When wolframite-type nickel molybdate (+1.6% uniaxial strain along [010], other dimensions held) is calculated with PBEsol+U, the net moment is 0.33 μB per atom.
We ran r²SCAN+D3(BJ) on InSbSeTe2 (space group R3m) and found that its onset of strong absorption (10 per μm) is 1.355 eV, its reflectance at 589 nm is 47.02 %, its refractive index at 589 nm is 4.207, its extinction coefficient at 589 nm is 2.156, its refractive index at 193 nm is 1.237 and its extinction coefficient at 193 nm is 1.497.
We ran LDA on CoGa5Sc (space group P4/mmm) and found that its density of states within about 0.2 eV of the Fermi level is 0.276 states/eV per atom.
When HgS2Sn (space group P3m1) is calculated with SCAN, the volume is 27.8 Å³ per atom.
We ran rev-vdW-DF2 on MoNbS8W2 (space group P3m1) (+1.2% uniaxial strain along [1-100]) and found that its calculated band gap is 0.00 eV.
When Mg2Co2Si (space group P4/mbm) (on the lattice of Mg2Co2Ge) is calculated with PBEsol+SOC, the density of states within about 0.2 eV of the Fermi level is 0.764 states/eV per atom.
When Ag3PdSr4 (space group R-3m) is calculated with r2SCAN, the elastic constant C33 is 56.73 GPa, the elastic constant C44 is 15.69 GPa, the Poisson's ratio (Hill average) is 0.305, the longitudinal speed of sound in a polycrystal is 3.119 km/s, the transverse speed of sound in a polycrystal is 1.652 km/s and the elastic Debye temperature is 180.1 K.
When As2BGa3PSb (space group P1) is calculated with r2SCAN, the mean electron mass is 0.19 electron masses.
When Ag4Co3Cu5 (space group P3m1) is calculated with HSE06, the density of states within about 0.4 eV of the Fermi level is 0.266 states/eV per atom, the spin polarisation near the Fermi level is -13.31 % and the largest spin moment on one atom is 2.299 μB.
When La8P4SSe2 (space group C2/m) (-2.4% uniaxial strain along [010], other dimensions held) is calculated with HSE12+SOC, the density of states within about 0.4 eV of the Fermi level is 0.360 states/eV per atom.
Measurements on LiO (P63/mmc) find an optical gap of 3.0 eV (powder, 295 K, UV/Vis diffuse reflectance). When LiO (lithium peroxide) (space group Cmce) is calculated with GW (G0W0 from r²SCAN), the calculated band gap is 6.97 eV.
We ran HSE06 on SrGaTaO5 (space group C2/c) and found that its calculated band gap is 5.16 eV.
When Sc2CrNi9 (space group P4/mmm) (+1.5% uniaxial strain along [001], other dimensions held) is calculated with PBEsol, the density of states within about 0.4 eV of the Fermi level is 0.876 states/eV per atom, the spin polarisation near the Fermi level is 30.43 %, the largest spin moment on one atom is 1.199 μB, the energy relative to the unstrained cell is 2.025 meV/atom and the uniaxial stress, positive in tension is 3.840 GPa.
We ran LDA on Nb2Re2S7Te (space group Pm) and found that its hole mass (harmonic mean over directions) is 1.011 m_e.
When AgHfZr2 (space group P4/mmm) is calculated with HSE12, the density of states within about 0.2 eV of the Fermi level is 0.472 states/eV per atom and the mean Fermi velocity is 3.968 10⁵ m/s.
When Hf2GeSi2 (space group P4/mbm) is calculated with PBEsol, the energy of formation is -0.46 eV per atom.
When BaO2Sr (space group P-6m2) is calculated with PBEsol, the volume is 18.2 Å³ per atom.
When C2H8N6NiS2 (space group P21/c) (at 2 GPa) is calculated with DD-r²SCANH, the calculated smallest direct gap is 4.697 eV.
We ran DD-RSH-CAM+SOC on Rb3K2AuSb2 (space group R-3m) and found that its calculated band gap is 1.58 eV.
When Mn2Sb3 (space group R-3c) is calculated with PBEsol (remark: without LO-TO splitting), the top optical phonon is 276 cm⁻¹.
We ran MACE-MPA-0 (machine-learned potential) on Mn5Pt (space group Cmmm) and found that its energy of formation is -0.12 eV per atom.
We ran PBEsol+DMFT on Ni4W (space group I4/m) (on the lattice of MnNi4) and found that its largest lasting moment of a d shell in the paramagnet is 0.077 μB, its largest instantaneous moment of a d shell is 1.037 μB and its mass enhancement of the quasiparticles is 1.336.
We ran PBEsol on ZnSe (space group P63mc) (-2.4% uniaxial strain along [11-20], other dimensions held) and found that its mean distance to the nearest neighbour is 2.417 Å, its shortest distance from Se to its first shell of neighbours is 2.416 Å and its longest distance from Se to its first shell of neighbours is 2.429 Å.
When CuNiRh4Ru6 (space group P3m1) is calculated with PET-OMat-S (machine-learned potential), the elastic constant C44 is 86.69 GPa, the Poisson's ratio (Hill average) is 0.295, the longitudinal speed of sound in a polycrystal is 5.903 km/s, the transverse speed of sound in a polycrystal is 3.183 km/s and the elastic Debye temperature is 443.4 K.